DFT results

AsB4PSb2 (Pmm2, no. 25), external pressure of 4 GPa
functional: rSCAN
average volume per atom: 14.8 A^3/atom

BaO (P63/mmc, no. 194), external pressure of 2 GPa
functional: PBEsol
average volume per atom: 23.6 A^3/atom

CaAlGa3O7 (P1), -1% uniaxial strain along [010]
functional: PBEsol
average volume per atom: 13.2 A^3/atom

Cu2O2PbS2Sr (P3m1, no. 156)
functional: r²SCAN+rVV10
average volume per atom: 18.0 A^3/atom

HfTi3P2 (I4mm)
functional: PBEsol
average volume per atom: 15.0 A^3/atom

AgAl6 (C2/m, no. 12)
functional: HSE06
average volume per atom: 16.5 A^3/atom

Pt2Se6Sn (P-3m1, no. 164)
functional: r²SCAN+D3(BJ)+SOC
average volume per atom: 22.8 A^3/atom

AsGa3NP (P3m1, no. 156), external pressure of 10 GPa
functional: PBEsol
average volume per atom: 16.3 A^3/atom

Pd4Au (Fmmm)
functional: BEEF-vdW
average volume per atom: 16.3 A^3/atom

Ni5Au (P4/mmm)
functional: MACE-MPA-0 (machine-learned potential)
average volume per atom: 12.3 A^3/atom

AgCuHfPt (I-4m2, no. 119)
functional: r2SCAN
average volume per atom: 16.0 A^3/atom

δ-Al3Ni2, [11-20] axis strained uniaxially by -2%
functional: MEAM (force field)
average volume per atom: 13.8 A^3/atom

Au5Mn (P-62m, no. 189)
functional: r2SCAN
average volume per atom: 17.2 A^3/atom

Mg2ScAl (P4/mmm)
functional: r2SCAN
average volume per atom: 20.5 A^3/atom

AlF8In2Y (P-1, no. 2)
functional: r²SCAN+rVV10
average volume per atom: 15.2 A^3/atom

Heusler AlNbRu2, [111] axis strained uniaxially by +1.5%
functional: SevenNet-0 (machine-learned potential)
average volume per atom: 14.9 A^3/atom
measured: unstrained AlNbRu2 (Fm-3m): volume = 14.43 Å³/atom (diffraction)

Sc3AlN (P63/mmc)
functional: PBEsol
average volume per atom: 17.3 A^3/atom

In4S4SeTe (Imm2, no. 44)
functional: rMS-RPBEl
average volume per atom: 33.7 A^3/atom

Ga5InN7Sc (R3m, no. 160)
functional: PBEsol
average volume per atom: 12.3 A^3/atom

cubic O3Re
functional: HSEsol
average volume per atom: 12.8 A^3/atom
measured: volume = 13.02 Å³/atom (diffraction)

Cd2HgZnS4 (R3m)
functional: PET-OMat-S (machine-learned potential)
average volume per atom: 24.8 A^3/atom

Fr3TeS (P-6)
functional: r²SCAN+rVV10
average volume per atom: 47.5 A^3/atom

FLi2O2Rh (P-3m1, no. 164)
functional: SevenNet-0 (machine-learned potential)
average volume per atom: 9.7 A^3/atom

Al2InN2P (Cm, no. 8)
functional: HSE06
average volume per atom: 15.2 A^3/atom

As2SSe2 (R-3m, no. 166)
functional: SevenNet-l3i5+D3(BJ) (machine-learned potential)
average volume per atom: 20.6 A^3/atom

F6GaPbTl (P3, no. 143)
functional: r2SCAN
average volume per atom: 15.7 A^3/atom

Ru2Ni (P-3m1)
functional: MS2
average volume per atom: 12.6 A^3/atom

Al4Ga3InLa2 (Amm2, no. 38), [001] axis strained uniaxially by -1.6%
functional: PBEsol
average volume per atom: 20.7 A^3/atom

AsSe3Tl3 (R3m, no. 160), external pressure of 0.5 GPa
functional: PBEsol
average volume per atom: 27.3 A^3/atom
measured: AsSe3Tl3 (R3m) at ambient pressure: volume = 28.50 Å³/atom (diffraction)

AlBi2Ga5P4 (Pmm2, no. 25)
functional: PET-OMat-S (machine-learned potential)
average volume per atom: 24.5 A^3/atom

rocksalt MgO, [001] axis strained uniaxially by -1%
functional: PBEsol
average volume per atom: 9.3 A^3/atom
measured: unstrained MgO (Fm-3m): volume = 9.44 Å³/atom (diffraction)

CHfN2Nb2 (I4mm, no. 107)
functional: r²SCAN+D3(BJ)+SOC
average volume per atom: 11.2 A^3/atom